compound & space group & system & functional & remark & computed bandgap [eV] & measured \\
\hline
NaBiS$_{2}$ & I4$_{1}$/amd, #141 & +1% uniaxial strain parallel to [110] & HSE06@PBE & - & 1.18 & NaBiS2 (alloy, Fm-3m): band gap 1.4 eV (nanostructure, optical absorption) \\
C$_{10}$F$_{4}$N$_{4}$S$_{4}$ & P2$_{1}$/c, #14 & constrained to the C$_{10}$H$_{4}$N$_{4}$S$_{4}$ lattice & rVV10 & - & 1.36 & - \\
Ni$_{5}$AlSe$_{2}$ & I4/mmm, #139 & (001)-plane biaxial strain: +2.25%, cell clamped out of plane & vdW-DF-cx & - & 0.00 & - \\
TiO2 & Fd-3m & - & DD-RSH-CAM & - & 7.56 & TiO2 (phase not stated): band gap 3.21 eV (approximate) \\
CsKI2O6 & Pm & +0.75% biaxial strain in the (001) plane & DFT-HSE06 & - & 4.29 & - \\
Rb$_{2}$Pb$_{3}$Te$_{5}$ & C2/m, #12 & - & DFT-r2SCAN & doubtful: the gap is so narrow that the bands may be crossed or inverted & 0.05 & - \\
BeCd$_{3}$Te$_{4}$ & I$\bar{4}$2m, #121 & - & LC-ωPBE & - & 6.37 & - \\
Sc$_{6}$As$_{4}$TeS & C2/m, #12 & under uniaxial strain of +2% in the [001] direction, other dimensions fixed & DFT-HSE06 & - & 0.00 & - \\
SrHfO$_{3}$ & Cmcm, #63 & under uniaxial strain of +2% in the [100] direction, other dimensions fixed & DFT-HSE06 & - & 4.91 & unstrained SrHfO3 (cubic perovskite, Pm-3m): band gap 6.1 eV \\
LaSc$_{3}$As$_{4}$ & Cmmm, #65 & constrained to the LaY$_{3}$As$_{4}$ lattice & DFT-PBEsol & - & 0.00 & - \\
LiVPtZn & F$\bar{4}$3m, #216 & - & HSE12s & - & 0.70 & - \\
Ba$_{2}$CaUO$_{6}$ & Fm$\bar{3}$m, #225 & - & optB86b-vdW & - & 2.30 & - \\
HfZrTi$_{2}$S$_{4}$Se$_{4}$ & C2/m, #12 & - & HSE06+D3(BJ) & - & 0.30 & - \\
TiNbSi$_{4}$ & C2/m, #12 & (001) in-plane biaxial strain of +1.5% & DFT-PBEsol & - & 0.00 & - \\
Sr$_{2}$SiO$_{4}$ & I4/mmm, #139 & - & B3PW91 & - & 6.10 & - \\
Hf$_{3}$RhCo$_{2}$Al$_{3}$ & P$\bar{6}$2m, #189 & - & r2SCAN+rVV10 & - & 0.00 & - \\
KLaZrTiO$_{6}$ & F$\bar{4}$3m, #216 & - & r2SCANh & - & 3.61 & - \\
K$_{2}$O$_{8}$IBr & I$\bar{4}$m2, #119 & - & DFT-HSE06 & - & 4.62 & - \\
Co$_{2}$Ni$_{12}$CuAg & Cmmm, #65 & - & DFT-PBEsol & - & 0.00 & - \\
C15 UAl$_{2}$ & - & - & AM05 & - & 0.00 & band gap 0 eV (a metal, no gap) \\
Rb$_{3}$SiTe$_{3}$ & C2/m, #12 & constrained to the K$_{3}$SiTe$_{3}$ lattice & DFT-HSE06 & - & 2.70 & - \\
CuAlF$_{6}$ & P$\bar{3}$, #147 & (0001) in-plane biaxial strain of -1.6% & DFT-r2SCAN & doubtful & 1.79 & - \\
TiMn2Pt & P4/mmm & spins up-down-up-down & DFT-PBEsol & - & 0.00 & - \\
Li3SbO4 & C2/m & - & DFT-HSE06 & - & 4.33 & - \\
Hf$_{6}$MnAs$_{2}$ & P$\bar{6}$2m, #189 & - & DFT-r2SCAN & - & 0.00 & - \\
AlGaP$_{2}$Te$_{4}$Se$_{4}$ & P1, #1 & +0.5% uniaxial strain parallel to [100] & HISS & - & 1.75 & - \\
Hf3Zr3GeSi2 & P-62m & +1.5% biaxial strain in the (11-20) plane & DFT-HSE06 & - & 0.00 & - \\
K$_{2}$TaAlO$_{6}$ & P4/mmm, #123 & ordered, space group P4/mmm, 67% unlike pairs & DFT-HSE06 & - & 0.00 & - \\
Sn & P4$_{3}$2$_{1}$2, #96 & - & DFT-PBEsol & doubtful: the gap is so narrow that the bands may be crossed or inverted & 0.03 & Sn (Fd-3m): band gap 0 eV (at an unstated temperature) \\
PbH4 & I-43m & - & HSE06+D3 & - & 5.85 & - \\
VIr4Ni3 & I4/mmm & - & PBEsol+SOC & - & 0.00 & - \\
Cd$_{2}$LaAuTe$_{4}$ & P2/m, #10 & - & DFT-HSE06 & - & 0.00 & - \\